Co2C (dicobalt carbide) [Pnnm] (+1.2% strain applied along the [100] axis) was studied in HSE06, where its near-Fermi-level density of states (DOS, window half-width ≈ 0.2 eV) equals 0.477 states/eV per atom, its strain energy equals 0.959 meV per atom and its longitudinal stress in uniaxial tension (+) or compression (−) equals 3.096 GPa. Within HSE03+SOC, AgAl3Ba2 [R-3m] is found to have a near-Fermi-level density of states (DOS, window half-width ≈ 0.2 eV) of 0.485 states/eV per atom. Al4CuIr2Pt [P4mm] was studied in PBEsol+SOC, where its near-Fermi-level density of states (DOS, window half-width ≈ 0.2 eV) equals 0.288 states/eV per atom. V3Ta2C2N3 [P3m1] was studied in r2SCAN, where its near-Fermi-level density of states (DOS, window half-width ≈ 0.2 eV) equals 0.545 states/eV per atom. AlRu3Mo4 [P4/mmm] was studied in HISS, where its near-Fermi-level density of states (DOS, window half-width ≈ 0.2 eV) equals 0.633 states/eV per atom. AlWNb6 [Pm-3] was studied in r²SCAN+D3(BJ)+SOC, where its near-Fermi-level density of states (DOS, window half-width ≈ 0.2 eV) equals 0.731 states/eV per atom. ZnAuY2 [Pm] was studied in r2SCAN, where its near-Fermi-level density of states (DOS, window half-width ≈ 0.2 eV) equals 0.681 states/eV per atom, its average Fermi velocity equals 3.251 10⁵ m/s, its direction-averaged ωp equals 3.250 eV and its orientation-averaged ρλ product equals 18.88 10⁻¹⁶ Ω m². Zr2CO [R-3m] (+0.5% strain applied along the [0001] axis) was studied in OFR2, where its near-Fermi-level density of states (DOS, window half-width ≈ 0.2 eV) equals 0.301 states/eV per atom, its average Fermi velocity equals 6.587 10⁵ m/s, its strain energy equals 0.159 meV per atom and its longitudinal stress in uniaxial tension (+) or compression (−) equals 1.218 GPa. Within LDA, Zr2RuHg [P4/mmm] is found to have a near-Fermi-level density of states (DOS, window half-width ≈ 0.2 eV) of 0.714 states/eV per atom and an average Fermi velocity of 3.339 10⁵ m/s. Experiment gives unstrained Ta (Im-3m) a plasma energy of 6.2 eV and a plasma energy of 7.2 eV (295 K, Drude fit). Within LDA, alpha-tantalum metal (-1% strain applied along the [001] axis) is found to have a near-Fermi-level density of states (DOS, window half-width ≈ 0.2 eV) of 1.297 states/eV per atom, an average Fermi velocity of 6.281 10⁵ m/s, a strain energy of 0.929 meV per atom, a longitudinal stress in uniaxial tension (+) or compression (−) of -1.724 GPa, a direction-averaged ωp of 9.023 eV and a Drude plasma frequency for light polarized in the basal plane of 8.952 eV. Lu2SiSe [P4/mmm] was studied in r2SCAN, where its near-Fermi-level density of states (DOS, window half-width ≈ 0.2 eV) equals 0.172 states/eV per atom, its average Fermi velocity equals 5.981 10⁵ m/s, its direction-averaged ωp equals 3.031 eV, its Drude plasma frequency for light polarized in the basal plane equals 2.993 eV, its ħω_p,c equals 3.105 eV and its orientation-averaged ρλ product equals 36.49 10⁻¹⁶ Ω m². Within r²SCAN+rVV10, VMo [Pm-3m] is found to have a near-Fermi-level density of states (DOS, window half-width ≈ 0.2 eV) of 0.669 states/eV per atom and an average Fermi velocity of 6.758 10⁵ m/s.